Calculated properties

According to r2SCAN, a sheet of Sb2STe2 (-1.2% biaxial strain in its plane) has an E_vac − E_CBM of 4.2 eV. According to PBE0, cubic CoSbS (P2_13, #198) (uniaxial strain ∥ [001]: -1.5%, transverse dimensions constant) (remark: doubtful: the step to a band edge, which was taken from another method's bands, may not hold here) has a computed band gap of 2.2 eV. Experiment gives CoSbS (Pbca) an optical gap of 0.62 eV (roughly, below 200 K, by extrapolating the optical absorption edge, on a single crystal). According to PBE, tetragonal MgKSb (P4/nmm, #129) has a volume of 33 Å3/atom. Experiment gives MgKSb (P4/nmm) a volume of 31.65 Å³/atom (diffraction). According to PBE, orthorhombic Ti4Zr5HfSi6 (Amm2, #38) has a density of states within about 0.4 eV of the Fermi energy of 0.597 states/eV per atom. At the r2SCAN level, tetragonal Ni7Co2Fe2Cu (P-4m2, #115) (under +3.38% shear between [110] and [001]) shows a density of states within about 0.4 eV of the Fermi energy of 0.765 states/eV per atom, a spin polarisation of the electronic states near the Fermi level of -64.03 % and a largest atomic spin magnetic moment of 3.009 Bohr magnetons. According to PBE, Mn4AuZn3 (P4/mmm) (-0.5% uniaxial strain along [100]) has a cell length c of 12.19 angstrom, a density of 8.762 g cm⁻³, an average nearest-neighbor distance of 2.645 angstrom, a min. Mn–1NN distance of 2.617 angstrom, a longest Mn–X distance (X = first-shell neighbor) of 3.368 angstrom and a ⟨ε⊥⟩ of 0.234 %. According to LDA, monoclinic Ga2ScYN4 (Cm, #8) (at the lattice parameters of YScAl2N4) has a harmonic average of the effective mass of holes over crystal directions of 0.585 m₀. According to PW91, tistarite (Ti2O3) (remark: doubtful) has a density of states within about 0.2 eV of the Fermi energy of 0.421 states/eV per atom. At the rigid-ion Morse (force field) level, cubic Mg2SiO4 (Fd-3m, #227) (uniaxial strain ∥ [001]: +2%) shows a volume of 10 Å3/atom. Experiment gives unstrained Mg2SiO4 (Fd-3m) a volume of 9.36 Å³/atom (diffraction). At the r2SCAN level, a sheet of CoCl2 (+4% uniaxial strain along a shortest lattice vector, other dimensions held) shows an E_vac − E_CBM of 5.5 eV. At the LDA level, tetragonal In3PAs2 (I-4m2, #119) shows a volume of 27 Å3/atom. According to LDA, cubic MoCoBa2O6 (Fm-3m, #225) has a net magnetic moment μ of 0.3 Bohr magnetons per atom.